Simulation summary

Compound; Symmetry; Functional; Calculated E_g [eV]; lab value
ordered Ga0.25Al0.75P; P-43m; DD-RSH-CAM with spin-orbit coupling; 2.44; -
MnWO4; P2/c; HSE06; 3.14; -
GeSiTe3; P-1; HSE06; 1.97; -
Cd2La; P6/mmm; PBEsol; 0.00; -
RhSc3Si3; Pnma; r2SCAN; 0.00; -
Ti2C; Fd-3m; r2SCAN; 0.00; -
half-Heusler PtTiGe; -; HSE06; 1.63; -
CdGeO3 ilmenite; R-3; HSE06; 3.22; -
GaCo6Fe5; Immm; r2SCAN; 0.00; -
Cd2SiO4; R-3; HSE06; 3.45; -
YbS2; Fddd; HSE06; 0.00; -
In2TeS2; Cc; HSE06; 1.00; -
sodalite-type Al6Ca4O12S; I-43m; HSE06; 4.99; -
SnSi7; P-43m; HSE06; 0.71; -
Mo2ScBi3O12; C2/c; HSE06; 3.87; -
Ga4In2O9; C2/m; r2SCAN+rVV10; 2.51; -
Pb4As3; R-3m; optB86b-vdW; 0.00; -
SnMnNa2S4; C2; HSE06; 2.47; NaSn0.5Mn0.5S2 (alloy, trigonal, R-3m): band gap 0.7 eV
ordered Mg0.5Zn0.5Te0.5S0.5; P3m1; HSE06; 2.42; -
defect chalcopyrite Al2CdTe4; -; HSE06; 2.58; -
BaCN2; R-3c; r2SCAN; 2.58; -
AlSiCN; Pca21; HSE06; 4.29; -
GeNb2O6; C2/c; HSE06; 2.75; -
TaCaO2N; Pmc21; r2SCAN; 2.00; TaCaO2N (orthorhombic perovskite, Pnma): band gap 2.47 eV (powder, UV-vis diffuse reflectance)
BaLi2GeTe4; I-42m; HSE06; 0.95; -
ordered Ba0.2Sr0.8O; C2/m; r2SCAN; 3.41; -
ordered Mg0.2Hg0.4Cd0.4Te; I-4m2; HSE06; 0.99; -
Al4SiO8; P-1; HSE06; 6.65; Al4SiO8 (mullite, Pbam): band gap 7.7 eV (single crystal, 2:1-mullite)
AlMg2CuSe4; I-42m; HSE06; 2.72; -
BaTi5O11; P21/c; r2SCANh; 4.04; -
PdLi2O2; Immm; HSE06+D3; 3.29; -
Sb2S3; P21/c; HSE06; 2.22; Sb2S3 (Pnma): band gap 1.78 eV (298 K, direct)